{"compound": "In2GaSe2S", "system": "two-dimensional structure", "method": "PW91", "computed energy band gap [eV]": 1.63}
{"compound": "trigonal ordered Cd0.5Zn0.5O", "space_group": "#156", "method": "PBEsol+U", "remark": "doubtful: so small a gap may close between the k-points", "computed energy band gap [eV]": 0.08}
{"compound": "chalcopyrite magnesium silicon nitride", "method": "HSE06@PBE", "computed energy band gap [eV]": 4.79, "experiment": "MgSiN2 (wurtzite-type superstructure, orthorhombic, Pna21): band gap = 5.6 eV (powder, X-ray absorption and emission spectroscopy)"}
{"compound": "orthorhombic Pd3Nb2S8", "space_group": "#55", "system": "using the Pd3Nb2Se8 cell parameters", "method": "optB88-vdW", "remark": "doubtful: a control may not isolate what it is meant to, or may not be quite as described", "computed energy band gap [eV]": 0.67}
{"compound": "hexagonal ruthenium(III) bromide", "space_group": "#193", "system": "+2.4% isotropic strain within the (0001) plane", "method": "PBE+D3(BJ)", "computed energy band gap [eV]": 0.00}
{"compound": "L11 NiCu", "system": "under uniaxial strain of -0.8% in the [1-100] direction", "method": "rev-vdW-DF2", "computed energy band gap [eV]": 0.00}
{"compound": "Nb2CoInS2", "space_group": "Pm", "system": "+3% biaxial strain in the (001) plane, other dimensions held", "method": "PBE", "computed energy band gap [eV]": 0.00}
{"compound": "tetragonal LuPb2NbO6", "space_group": "#123", "method": "revPBE", "computed energy band gap [eV]": 0.63}
{"compound": "orthorhombic LiYAgP2", "space_group": "#47", "system": "uniaxially strained by +2% along [010], zero transverse strain", "method": "PBEsol", "computed energy band gap [eV]": 0.00}
{"compound": "tetragonal SrSc2HfO6", "space_group": "#123", "method": "GW (G₀W₀@PBE)", "computed energy band gap [eV]": 2.57}
{"compound": "monoclinic TaSn3Se8", "space_group": "#10", "system": "+1% (010) biaxial strain, out-of-plane dimension fixed", "method": "LDA", "computed energy band gap [eV]": 0.00}
{"compound": "trigonal BaAlSiH", "space_group": "#156", "system": "-2.4% (0001) biaxial strain, out-of-plane dimension fixed", "method": "HSE06", "computed energy band gap [eV]": 1.25}
{"compound": "monoclinic Hf2P3I3", "space_group": "#6", "system": "-2% isotropic strain within the (001) plane", "method": "rev-vdW-DF2", "computed energy band gap [eV]": 0.29}
{"compound": "Hf2Te3S3", "system": "sheet, +2% biaxial strain in its plane", "method": "LDA", "computed energy band gap [eV]": 0.00}
{"compound": "tetragonal InLiO", "space_group": "#123", "system": "at 5 GPa", "method": "LDA", "computed energy band gap [eV]": 0.00}
{"compound": "monoclinic Tl2SrPbI6", "space_group": "#12", "method": "r2SCAN", "computed energy band gap [eV]": 2.80}
{"compound": "CdZn2SSe2", "space_group": "Cm", "system": "+1% uniaxial strain along [100]", "method": "PBEsol", "computed energy band gap [eV]": 1.09}
{"compound": "BVO4", "space_group": "I-4", "system": "+1.6% uniaxial strain along [110]", "method": "HSEsol", "computed energy band gap [eV]": 4.27}
{"compound": "BiSb5Se9", "system": "two-dimensional structure", "method": "PBE0@PBE", "computed energy band gap [eV]": 1.51}
{"compound": "trigonal Sc2InN3", "space_group": "#164", "method": "GW (G₀W₀@LDA)", "computed energy band gap [eV]": 2.19}
{"compound": "orthorhombic ordered Cd0.5Zn0.5F2", "space_group": "#65", "method": "PBE+U", "computed energy band gap [eV]": 2.96}
{"compound": "trigonal WMoS3Se", "space_group": "#156", "method": "PBE0@PBE", "computed energy band gap [eV]": 1.86}
{"compound": "Bi2Ga2As3Br3", "system": "two-dimensional structure, using the Bi2In2As3Br3 cell parameters", "method": "HSE06@PBE", "computed energy band gap [eV]": 1.09}
{"compound": "cubic CuCr2Se4", "space_group": "#227", "method": "HSE03", "computed energy band gap [eV]": 0.00, "experiment": "band gap = 0 eV (spinel, metallic, no gap)"}
{"compound": "hexagonal NiAgIn", "space_group": "#194", "system": "using the NiCuIn cell parameters", "method": "PBEsol", "computed energy band gap [eV]": 0.00}
{"compound": "GeSiO3", "space_group": "Amm2", "method": "PBE", "computed energy band gap [eV]": 2.78}
{"compound": "bütschliite K2CaC2O6", "system": "-3% isotropic strain within the (0001) plane", "method": "r2SCAN", "computed energy band gap [eV]": 4.89}
{"compound": "hexagonal TiCu", "space_group": "#187", "system": "-2.4% isotropic strain within the (0001) plane", "method": "LDA", "computed energy band gap [eV]": 0.00}
{"compound": "trigonal YScInN3", "space_group": "#156", "method": "GW (G₀W₀@PBE)", "computed energy band gap [eV]": 1.98}
{"compound": "GaAlN2", "space_group": "P3m1", "method": "AM05", "computed energy band gap [eV]": 2.88}
{"compound": "cubic ordered Sc0.75Al0.25N", "space_group": "#215", "system": "under uniaxial strain of +0.75% in the [110] direction", "method": "r2SCAN", "computed energy band gap [eV]": 2.89}
{"compound": "rutile germanium dioxide", "system": "relaxed from the Pnnm structure", "method": "PBE0", "computed energy band gap [eV]": 3.52, "experiment": "band gap = 4.6 eV (rutile)"}